DFT results

- In3Ga2AlP6 (Pm), at 6 GPa: HSE06@PBE calculated E_g 2.0 eV
- HfRhCoGa (F-43m), +3.6% shear strain between [110] and [001]: AM05 calculated E_g 0.0 eV
- CdIn2S4 (R-3m): SCAN0 calculated E_g 2.4 eV; vs lab value: CdIn2S4 (thiospinel, Fd-3m): band gap 2.3 eV (powder, UV-vis/NIR diffuse reflectance)
- PdAu4 (Immm): r2SCAN+SOC calculated E_g 0.0 eV
- LaPt5As (P4/mmm): hybrid DFT (HSE06) calculated E_g 0.0 eV
- CeRuAsO (P4/nmm): hybrid DFT (HSE06) calculated E_g 0.0 eV
- NiSi2 (Pnnm): DFT (LDA) calculated E_g 0.0 eV
- C6H14Se5 (C2), at 3 GPa: HSE06+D3 calculated E_g 3.8 eV
- PbGe11 (C222): MVS calculated E_g 0.8 eV
- Mg4La4N4SO3 (Cm): DFT (r2SCAN) calculated E_g 1.2 eV
- Sn5STe4 (Imm2), at 6 GPa: HSE12s calculated E_g 0.0 eV
- C2H2BClF3N (P-1): HSE06+D3(BJ) calculated E_g 6.4 eV
- Ag2ZnSiS4 (Pc), +1.5% uniaxial strain along [010]: DFT (r2SCAN) calculated E_g 2.2 eV; vs lab value: unstrained Ag2ZnSiS4 (monoclinic, Pc): band gap 3.28 eV (direct)
- MgLa2NiIn (P4/mmm): DFT (r2SCAN) calculated E_g 0.0 eV
- Tl2Li2SeTe (P4mm), on the lattice of K2Li2SeTe: hybrid DFT (HSE06) calculated E_g 1.4 eV
- MgV5O12 (C2), +2% uniaxial strain along [100]: DFT (PBEsol) calculated E_g 0.0 eV
- Zn2SnSiW2O12 (P-3): hybrid DFT (HSE06) calculated E_g 3.9 eV
- PtTe (R-3m), +0.75% shear strain between [11-20] and [1-100]: r2SCAN+D3(BJ) calculated E_g 0.0 eV; vs lab value: unstrained PtTe (R-3m): band gap 0 eV (a metal, no gap)
- C6H2Br2N2O (P2_12_12_1), at 1 GPa: HSE06+D3(BJ) calculated E_g 2.7 eV
- Sc3HfCo4 (Pmmm), +0.75% biaxial strain in the (001) plane: DFT (PBEsol) calculated E_g 0.0 eV
- Mn6S4SeTe (Cm), +1% uniaxial strain along [001]: hybrid DFT (HSE06) (remark: not the ground state) calculated E_g 1.3 eV
- In4Ga2N3As3 (P3m1), +2.25% biaxial strain in the (0001) plane: WC calculated E_g 0.0 eV
- Mg2ZrHfN4 (P2/m): GLLB-SC calculated E_g 2.6 eV
- Cu2ZnSiSe4 (Pmn21), at 1.5 GPa: hybrid DFT (HSE06) calculated E_g 1.8 eV; vs lab value: Cu2ZnSiSe4 (wurtz-stannite, Pmn21) at ambient pressure: band gap 2.15 eV (indirect, E perpendicular to c, extrapolated to 0 K)
- PbAu2GeO4 (I222): DFT (r2SCAN) (remark: doubtful) calculated E_g 1.2 eV
- Sr4Te3S (Pm-3m): PBEsol+D3(BJ) calculated E_g 1.7 eV
- Ta3Bi4 (I4/mmm): hybrid DFT (HSE06) calculated E_g 0.0 eV
- NaCuCdS2 (P3m1), at 1.5 GPa: DFT (PBEsol) calculated E_g 0.2 eV
- CaPt2Au4 (I4/mmm), -1.2% uniaxial strain along [110]: hybrid DFT (HSE06) calculated E_g 0.0 eV
- AgCd2AlSe4 (Cm), -3% uniaxial strain along [100]: DFT (r2SCAN) calculated E_g 0.8 eV
- tin monoselenide (P2_1/m), -1% uniaxial strain along [100]: rVV10 calculated E_g 0.5 eV; vs lab value: unstrained SnSe (orthorhombic GeS type, Pnma): band gap 0.9 eV
- MgLa2TiO6 (R-3): vdW-DF-cx calculated E_g 3.3 eV